Compound; Symmetry; Case; lab value; Method; Remark; Top optical phonon [cm-1]
orthorhombic Sn₂Ge₅C; Cmm2; (100) plane strained biaxially by -0.8%; -; r2SCAN meta-GGA; without LO-TO splitting; 505
2H-molybdenum ditelluride; P6₃/mmc; -; highest zone-centre phonon = 290 cm⁻¹ (micro-Raman); r²SCAN+rVV10; without LO-TO splitting; 293